Calculated properties

crystal & symmetry & case & method & remark & result & expt. \\
\hline
orthorhombic W$_{5}$Co & No. 65 & - & EAM (force field) & - & average volume per atom 15 A^3/atom & - \\
Sn7Si5 & P3m1 & +1.2% uniaxial strain along [11-20] & PBEsol & - & mean ε$_{trans}$ -0.373 % & - \\
orthorhombic MgCu$_{2}$O$_{3}$ & No. 36 & - & PBEsol & - & magnetization M 0.2 μ_B/atom & - \\
rhombohedral BaSrLaRuO$_{6}$ & No. 146 & - & PBE & - & unit cell dimension a 6.107 Å; cell parameter along the c axis 14.47 Å; mass per unit volume 5.977 g/cm3; mean distance to the closest neighbouring atom 2.153 Å; smallest first-neighbour distance of barium 2.698 Å; longest Ba–neighbour distance in the first coordination sphere 3.103 Å & - \\
rhombohedral ordered In$_{0.5}$Al$_{0.5}$P & No. 166 & - & MACE-MPA-0 (machine-learned potential) & - & enthalpy of formation -0.2 eV/atom & - \\
rhombohedral GeSb$_{2}$Se$_{2}$Te$_{2}$ & No. 160 & -0.8% biaxial strain parallel to (0001) & rev-vdW-DF2 & - & strain energy per atom 0.911 meV/atom; direction-averaged in-plane stress σ$_{ip}$ (positive for tension) -0.637 GPa & - \\
alpha-AuTi3 & Pm-3m & - & PBEsol & - & bulk modulus B 148 GPa & - \\
beta-silver metavanadate & No. 8 & - & PBE+U & - & enthalpy of formation -1.7 eV/atom & - \\
SnZrF6 & - & sheet, +0.5% biaxial strain in its plane & PBE & - & strain energy per atom -0.088 meV/atom; average in-plane stress (tensile positive) 0.301 N/m & - \\
CuAlAsBr & I212121 & -0.8% biaxial strain in the (001) plane & PBE & - & unit cell dimension a 5.861 Å; unit cell dimension b 6.059 Å; mass per unit volume 3.985 g/cm3; mean distance to the closest neighbouring atom 2.381 Å; smallest first-neighbour distance of aluminum 2.398 Å; longest Al–neighbour distance in the first coordination sphere 2.528 Å & - \\
tetragonal LiPt$_{6}$Zn & No. 123 & - & PET-OMAD-S (machine-learned potential) & - & bulk modulus B 202 GPa & - \\
tetragonal ordered AlP$_{0.75}$As$_{0.25}$ & No. 115 & - & AM05 & - & elastic stiffness constant C$_{33}$ 119.8 GPa; elastic stiffness constant C$_{44}$ 57.43 GPa; Poisson's ratio (Hill) 0.264; Vickers hardness H$_{V}$ from an empirical formula 6.733 GPa; polycrystalline P-wave velocity 7.199 km/s; transverse acoustic velocity v$_{T}$ in polycrystalline form 4.077 km/s & - \\
orthorhombic Sc$_{5}$In$_{2}$N$_{7}$ & No. 71 & Immm configuration, 48% heteroatomic pairs & PBEsol & - & unit cell dimension a 3.212 Å; unit cell dimension b 4.531 Å; cell parameter along the c axis 22.32 Å; mass per unit volume 5.648 g/cm3; mean distance to the closest neighbouring atom 2.230 Å & - \\
tetragonal SrMgNi$_{4}$O$_{8}$ & No. 119 & (110)-layered antiferromagnetic order & PBEsol+U & - & magnetization M 0.0 μ_B/atom & - \\
1T-TiTe2 & P-3m1 & - & PBE+D3(BJ) & - & enthalpy of formation -0.7 eV/atom & formation enthalpy -50.9 kcal/mol \\
rutile GeO2 & P42/mnm & +3% biaxial strain in the (001) plane & PBE & without LO-TO splitting & highest-frequency Γ mode without LO–TO splitting 741 cm-1 & unstrained GeO2 (rutile-type, P42/mnm): highest zone-centre phonon 873 cm⁻¹ (300 K, micro-Raman spectroscopy) \\
HfPtSe$_{2}$Te$_{2}$ & - & freestanding sheet, -1.5% in-plane biaxial strain & PBEsol & doubtful & WF 4.6 eV & - \\
trigonal ordered In$_{0.5}$Al$_{0.5}$N & No. 156 & - & GW (G0W0@PBE) & - & calculated VBM–CBM gap 1.2 eV & In0.5Al0.5N (alloy, wurtzite, P63mc): optical gap 2.56 eV (film, sputtered on sapphire, degenerate n-type 10^20-10^21 cm-3, Burstein-Moss shifted) \\
tetragonal ordered Mg$_{0.5}$Zn$_{0.5}$O & No. 141 & uniaxial strain ∥ [100]: -0.5% & PBEsol & - & static ε$_{r}$ 16 & - \\
Sr2ZrTiO6 & Fm-3m & +2% biaxial strain in the (111) plane, other dimensions held & PET-OMat-S+D3(BJ) (machine-learned potential) & - & strain energy per atom 12.22 meV/atom; direction-averaged in-plane stress σ$_{ip}$ (positive for tension) 7.130 GPa & - \\
rhombohedral CaHgC$_{2}$O$_{6}$ & No. 148 & - & PBEsol & - & bulk modulus B 83 GPa & - \\
trigonal ordered Sc$_{0.5}$Al$_{0.5}$N & No. 156 & P = 6 GPa & LDA & - & average high-frequency dielectric constant 5.924 & - \\
orthorhombic NbV$_{2}$Si$_{6}$ & No. 21 & P = 6 GPa & LDA & - & density of states within about 0.2 eV of the Fermi energy 0.483 states/eV per atom & - \\
orthorhombic TiGeO$_{4}$ & No. 31 & - & SevenNet-0+D3(BJ) (machine-learned potential) & - & average volume per atom 10 A^3/atom & - \\